Simulation summary

When Ca25Mg2O27 in R-3m is calculated with HSE06 hybrid DFT, the calculated band gap is 5.42 eV.
When CaAuSi in P-6m2 (without spin polarization) is calculated with r2SCAN meta-GGA, the calculated band gap is 0.00 eV.
When Ba2ScO3I in P4/nmm is calculated with HSE06+D3, the calculated band gap is 4.33 eV.
We ran HSE06 hybrid DFT on Y2AsO2 in Cmce and found that its calculated band gap is 1.17 eV.
We ran r2SCAN meta-GGA on Ag3PSe4 in Pmn2_1 and found that its calculated band gap is 0.84 eV.
We ran r2SCAN+rVV10 on ThNbRh in P4/nmm and found that its calculated band gap is 0.00 eV.
When ScAlCO in P3m1 is calculated with HSE06 hybrid DFT, the calculated band gap is 2.08 eV.
We ran HSE06 hybrid DFT on Cs2LiRhI6 in P-3m1 and found that its calculated band gap is 2.00 eV.
We ran r2SCAN meta-GGA on Ba2OTe in P4/nmm and found that its calculated band gap is 2.20 eV. In experiments on it, the band gap is 2.93 eV (single crystal, optical absorption edge).
We ran r2SCAN+rVV10 on Ba2Bi2O5 in C2/c and found that its calculated band gap is 2.46 eV.
When LiCu3SiS4 in Pnma is calculated with r2SCAN+rVV10, the calculated band gap is 1.95 eV.
We ran r2SCAN meta-GGA on SrLu11Ir12 in Cmmm and found that its calculated band gap is 0.00 eV.
We ran r2SCAN meta-GGA on YNiGe2 in Cmcm and found that its calculated band gap is 0.00 eV.
We ran r2SCAN+rVV10 on CaSn2N2 in P-3m1 and found that its calculated band gap is 1.47 eV.
When YBiO3 in R-3 is calculated with HSE06 hybrid DFT, the calculated band gap is 4.00 eV. As measured, YBiO3 (defective fluorite-type cubic, Fm-3m) has a smallest direct gap of 3.6 eV (film, spectroscopic ellipsometry and optical transmission).
We ran r2SCAN meta-GGA on KAg2Cu3S3 in Cmcm and found that its calculated band gap is 0.41 eV.
When Sr6IrPt2 in P-62m is calculated with r2SCAN meta-GGA, the calculated band gap is 0.00 eV.
We ran r2SCAN meta-GGA on GdPd2Cu3 in Imm2 and found that its calculated band gap is 0.00 eV.
When Hf2CS2 in R-3m is calculated with r2SCAN meta-GGA, the calculated band gap is 0.00 eV.
When YGeCl5 in C2/m is calculated with HSE06 hybrid DFT, the calculated band gap is 5.09 eV.
When RbLiZnO2 in C2/c (start: r²SCAN) is calculated with GW (G₀W₀@r2SCAN), the calculated band gap is 4.99 eV.
When Li2PbF6 in P-31m is calculated with HSE06 hybrid DFT, the calculated band gap is 5.28 eV.
When NaCl-type TlI is calculated with HSE06 hybrid DFT, the calculated band gap is 2.59 eV. Experiment gives TlI (Cmcm) a band gap of 2.79 eV.
We ran DD-RSH-CAM with spin-orbit coupling on MgI2 in P-3m1 and found that its calculated band gap is 2.44 eV.